Computed values

Task: estimate the DFT (PBEsol) result for K₂As₂SnS₆ (No. 147).
Answer: calculated band gap 1.22 eV
Measurements on it find a band gap of 1.89 eV (powder, diffuse reflectance).

Q: What does PW91 give for RhCuAl₄ (No. 123)?
A: The calculated band gap is 0.00 eV.